{"formula": "cadmium germanium arsenide (CdGeAs2)", "sg": "C2", "xc": "HSE06", "calculated band gap [eV]": 0.00, "expt.": "CdGeAs2 (I-42d): band gap = 0.57 eV"}
{"formula": "ZnHg2Se3", "sg": "Cm", "xc": "LDA", "calculated band gap [eV]": 0.00}
{"formula": "Al2Ni3PdTi2", "sg": "P-4m2", "case": "+1.5% shear strain between [001] and [100]", "xc": "HSE06", "calculated band gap [eV]": 0.00}
{"formula": "Ga4Ta2Sc", "sg": "I4/mmm", "xc": "HSE06", "calculated band gap [eV]": 0.00}
{"formula": "Al3In3NP5", "sg": "P3m1", "xc": "HSE06", "calculated band gap [eV]": 0.30}
{"formula": "InTlCl4Br2", "sg": "P1", "xc": "HSE06+D3", "calculated band gap [eV]": 3.24}
{"formula": "ordered NaSe0.75S0.25", "sg": "P3m1", "xc": "HSE06", "calculated band gap [eV]": 1.64}
{"formula": "ordered GeS0.5Te0.5", "sg": "Cm", "xc": "SCAN", "calculated band gap [eV]": 0.51}
{"formula": "Pt2Mo-type MoNi2", "sg": "Immm", "case": "-1.5% biaxial strain in the (001) plane", "xc": "HSE06", "calculated band gap [eV]": 0.00}
{"formula": "ordered Cd0.75Zn0.25O", "sg": "Pm", "case": "+5.4% shear strain between [001] and [010]", "xc": "optB88-vdW", "calculated band gap [eV]": 0.00, "expt.": "unstrained Cd0.75Zn0.25O (alloy, Fm-3m): optical gap = 2.8 eV"}
{"formula": "barium hexafluorotitanate (BaTiF6)", "sg": "R-3m", "case": "+1.2% uniaxial strain along [11-20]", "xc": "evGW@r2SCAN", "calculated band gap [eV]": 10.80}
{"formula": "InPS4", "sg": "I-4", "case": "+1.5% uniaxial strain along [001]", "xc": "DD-RSH-CAM", "calculated band gap [eV]": 4.00, "expt.": "unstrained InPS4 (I-4): band gap = 3.44 eV"}
{"formula": "AuO", "sg": "I4_1/a", "xc": "Hartree-Fock", "calculated band gap [eV]": 8.69}
{"formula": "Ag2Ba2AsP", "sg": "P-6m2", "xc": "LDA", "calculated band gap [eV]": 0.00}
{"formula": "IrAg7", "sg": "Fm-3m", "case": "+3% biaxial strain in the (001) plane", "xc": "optB86b-vdW", "calculated band gap [eV]": 0.00}
{"formula": "Pb2Ge3", "sg": "R-3m", "case": "on the lattice of Sn2Ge3", "xc": "PBEsol", "calculated band gap [eV]": 0.00}
{"formula": "Al2Cd3O6", "sg": "I4/mmm", "case": "at 6 GPa", "xc": "HSE06", "calculated band gap [eV]": 1.53}
{"formula": "Pd6GeSi2", "sg": "P-62m", "xc": "HISS", "calculated band gap [eV]": 0.00}
{"formula": "GaBAs2", "sg": "P-4m2", "case": "at 3 GPa", "xc": "PBE0-1/3", "calculated band gap [eV]": 2.30}
{"formula": "Sc2MnAuC", "sg": "P4/mmm", "xc": "PBEsol+SOC", "remark": "not the ground state", "calculated band gap [eV]": 0.00}
{"formula": "Al8YSr3", "sg": "P3m1", "case": "on the lattice of Ca3YAl8", "xc": "r2SCAN+SOC", "calculated band gap [eV]": 0.00}
{"formula": "ordered Mg0.5Cd0.5O", "sg": "R-3m", "case": "-1% biaxial strain in the (0001) plane", "xc": "HSE06", "calculated band gap [eV]": 2.97}
{"formula": "Ru2Ga3", "sg": "I4/mmm", "xc": "HISS", "calculated band gap [eV]": 0.00}
{"formula": "NiPtFe", "sg": "I4mm", "case": "+1.6% biaxial strain in the (110) plane", "xc": "PBEsol", "calculated band gap [eV]": 0.00}
{"formula": "Rh5Sb3", "sg": "Cmmm", "xc": "HSE06", "calculated band gap [eV]": 0.00}
{"formula": "AlPd2Ba", "sg": "P6_3/mmc", "xc": "LDA", "calculated band gap [eV]": 0.00}
{"formula": "V3TaGe2C2", "sg": "P3m1", "xc": "WC", "calculated band gap [eV]": 0.00}
{"formula": "TiNbCN", "sg": "P21/m", "xc": "optB88-vdW", "calculated band gap [eV]": 0.00}
{"formula": "Zn2NbTi3", "sg": "P4/mmm", "xc": "HSEsol", "calculated band gap [eV]": 0.00}
{"formula": "RuNaF6", "sg": "R-3", "case": "-0.5% biaxial strain in the (0001) plane", "xc": "r2SCANh", "calculated band gap [eV]": 3.24}
{"formula": "Sb2S2Se", "sg": "R-3m", "case": "at 2 GPa", "xc": "r2SCANh", "calculated band gap [eV]": 0.87, "expt.": "Sb2S2Se (alloy, Pnma): band gap = 1.42 eV (film, optical transmission)"}
{"formula": "strontium hexafluoroplumbate (SrPbF6)", "sg": "R-3", "case": "+6.75% shear strain between [1-100] and [11-20]", "xc": "DD-r2SCANH+SOC", "calculated band gap [eV]": 9.88}